Crystal, Space group, System, Method, Remark, Result, lab value
GaAl₄As₂Sb₃, No. 119, -, DFT-r2SCAN, doubtful, electron effective mass 0.25 m₀, -
Y3Ni2Zn3, P-62m, on the lattice of Y3Ni2Ag3, DFT-PBEsol, -, "near-Fermi-level density of states (DOS, window half-width ≈ 0.2 eV) 0.626 states/eV per atom", -
ZrAgSn, P-62m, -, DFT (LDA), doubtful, "near-Fermi-level density of states (DOS, window half-width ≈ 0.2 eV) 0.590 states/eV per atom", -
Zr5Cu3, P4/mmm, -, DFT-PBEsol, -, "near-Fermi-level density of states (DOS, window half-width ≈ 0.2 eV) 0.790 states/eV per atom; isotropic shear modulus μ (Hill approximation) 43.51 GPa; Young's modulus E in the Hill approximation 116.5 GPa; elastic stiffness coefficient c11 170.7 GPa; elastic stiffness coefficient c12 86.13 GPa; elastic stiffness coefficient c13 103.6 GPa", -
ZnS, No. 63, -, rVV10, -, atomic volume 19 Å³/atom, "ZnS (10-layer polytype, P63mc): volume 19.76 Å³/atom (diffraction)"
Y3Ni2ZnAl3, P-62m, -, DFT-r2SCAN, -, "near-Fermi-level density of states (DOS, window half-width ≈ 0.2 eV) 0.518 states/eV per atom", -
CrRhNi6, P4/mmm, -, PET-OMat-S (machine-learned potential), -, K_0 194 GPa, -
V6MnCo, Cmmm, -0.75% biaxial strain in the (010) plane, r2SCAN+rVV10, -, "near-Fermi-level density of states (DOS, window half-width ≈ 0.4 eV) 0.821 states/eV per atom; elastic strain energy 1.983 meV/atom; average in-plane normal stress (+ tensile, − compressive) -3.513 GPa", -
NiPbH₆, No. 166, -, revPBE0, -, calculated minimum direct band gap 3.936 eV, -
RbAgC₂, No. 131, -, DFT-r2SCAN, doubtful, direction-averaged hole mass m_h (harmonic mean) 2.519 m₀, -
Zn₃Al₂O₆, No. 160, -, rigid-ion Morse (force field), -, isotropic shear modulus μ (Hill approximation) 39.92 GPa; Young's modulus E in the Hill approximation 112.2 GPa; elastic stiffness coefficient c11 252.6 GPa; elastic stiffness coefficient c12 205.4 GPa; elastic stiffness coefficient c13 134.0 GPa; elastic stiffness coefficient c33 319.1 GPa, -
B₅PAs₃Sb, No. 160, +2% biaxial strain in the (10-10) plane, DFT-HSE06, -, lattice parameter a 3.410 Å; unit-cell parameter c 42.63 Å; mass density 4.945 g/cc; average nearest-neighbor distance ⟨d_NN⟩ 2.066 Å; min. As–1NN distance 2.070 Å; distance from arsenic to the furthest atom in its first coordination sphere 2.114 Å, -
36H-SiC, P3m1, +4.5% shear strain between [0001] and [11-20], Vashishta (force field), -, elastic strain energy 7.935 meV/atom; shearing stress 5.373 GPa, -
AgI₃, No. 166, at 3 GPa, DFT-HSE06, -, calculated minimum direct band gap 0.681 eV, -
Sr3AsClBr2, P4/mmm, -, DFT-PBEsol, -, K_0 33 GPa, -
Zr2GeAs3, P-4m2, -, WC, -, calculated energy band gap 0.0 eV, -
In₄SeS, No. 38, +0.5% biaxial strain in the (001) plane, DFT-HSE06, -, "near-Fermi-level density of states (DOS, window half-width ≈ 0.2 eV) 0.173 states/eV per atom; elastic strain energy 0.282 meV/atom; average in-plane normal stress (+ tensile, − compressive) 0.333 GPa", -
HfZr2Ni4As4, Pm, -, SevenNet-l3i5 (machine-learned potential), -, K_0 129 GPa, -
GeSi₅, No. 164, -, Tersoff (force field), without LO-TO splitting, maximum zone-center phonon frequency (no LO-TO splitting) 528 cm⁻¹, -
Ca₂RhO₄, No. 139, -, DFT-r2SCAN, -, "near-Fermi-level density of states (DOS, window half-width ≈ 0.2 eV) 0.287 states/eV per atom; degree of spin polarisation around E_F -88.45 %; largest single-site spin moment (m_max) 0.652 μ_B", -
CuNb₁₃O₃₃, No. 12, +1.5% biaxial strain in the (100) plane, DFT-HSE06, -, distance from copper to the furthest atom in its first coordination sphere 1.815 Å; lattice strain perpendicular to the (100) planes -1.236 %, -
Cd₃ZnS₄, No. 166, at 8 GPa, GW (G0W0 from r2SCAN), -, calculated minimum direct band gap 1.107 eV; median optical excitation energy 5.909 eV, -
NaNCO, No. 8, -, rVV10, -, atomic volume 14 Å³/atom, -
Sn₄SiS₄Se₆, No. 156, -, PET-OMat-S+D3(BJ) (machine-learned potential), -, elastic stiffness coefficient c44 9.45 GPa; ν_H 0.290, -